Simulation summary

Q: What does r2SCAN+rVV10 give for monoclinic MnZrTe4 in P2/m, no. 10?
A: The volume per atom is 29.0 Å³/atom.

Task: estimate the r2SCAN result for K2CuPdF6 in I4/mmm.
Answer: volume per atom 14.3 Å³/atom

Task: estimate the r2SCAN+rVV10 result for LiYNpS4 in Imma.
Answer: volume per atom 24.9 Å³/atom

Task: estimate the r2SCAN+U+rVV10 result for monoclinic RbCoFeCl6 in C2, no. 5.
Answer: volume per atom 27.4 Å³/atom

Q: What does r2SCAN+U give for tetragonal RaMoO3 in P4/mmm, no. 123?
A: The volume per atom is 14.0 Å³/atom.

Experimentally, BaVAs2O8 (P21/c) has a volume of 13.99 Å³/atom (diffraction).
Task: estimate the r2SCAN+U result for monoclinic BaVAs2O8 in P2_1/c, no. 14.
Answer: volume per atom 14.2 Å³/atom

Q: What does r2SCAN+rVV10 give for KCeNpS4 in Imma?
A: The volume per atom is 30.5 Å³/atom.

Task: estimate the r2SCAN result for monoclinic Ba4Cu2O7 in P2_1/c, no. 14.
Answer: volume per atom 16.0 Å³/atom

Q: What does r2SCAN give for CeCm2O6 in P-3m1?
A: The volume per atom is 13.3 Å³/atom.

Task: estimate the r2SCAN result for Ca2Cu3AgSb4 in P-4m2.
Answer: volume per atom 22.4 Å³/atom

Q: What does r2SCAN give for orthorhombic CsRb2CdF5 in Immm, no. 71?
A: The volume per atom is 20.9 Å³/atom.

Task: estimate the r2SCAN result for tetragonal Rb3AuH6 in I4/mmm, no. 139.
Answer: volume per atom 20.3 Å³/atom

Task: estimate the r2SCAN result for rhombohedral YRh4Ga2Al in R-3m, no. 166.
Answer: volume per atom 15.0 Å³/atom

Q: What does r2SCAN give for YCrSe3 in Pnma?
A: The volume per atom is 21.6 Å³/atom.

Task: estimate the r2SCAN result for orthorhombic Y6NiZn5 in Cmmm, no. 65.
Answer: volume per atom 22.0 Å³/atom

Task: estimate the r2SCAN result for tetragonal FeIr5In4 in P4/mmm, no. 123.
Answer: volume per atom 16.1 Å³/atom

Q: What does r2SCAN give for cubic Ba2CrH6 in Fm-3m, no. 225?
A: The volume per atom is 14.6 Å³/atom.

Q: What does r2SCAN give for tetragonal ScTi3Zn4 in P4/mmm, no. 123?
A: The volume per atom is 16.2 Å³/atom.

Task: estimate the r2SCAN result for monoclinic K2WO3S in C2/m, no. 12.
Answer: volume per atom 20.6 Å³/atom

Task: estimate the r2SCAN+rVV10 result for CePuBr4 in P2/m.
Answer: volume per atom 32.0 Å³/atom

Task: estimate the r2SCAN+rVV10 result for monoclinic Rb4OCl in C2/c, no. 15.
Answer: volume per atom 43.1 Å³/atom

Measurements on Cu9O2(PO4)4(OH)2 (P-1) find a volume of 10.77 Å³/atom (297 K, diffraction).
Task: estimate the r2SCAN+U result for triclinic Cu9O2(PO4)4(OH)2 in P-1, no. 2.
Answer: volume per atom 10.8 Å³/atom

Task: estimate the r2SCAN result for TaCu2Au3 in P4/mmm.
Answer: volume per atom 15.4 Å³/atom

Task: estimate the r2SCAN result for orthorhombic SrPdPtP in Imm2, no. 44.
Answer: volume per atom 21.0 Å³/atom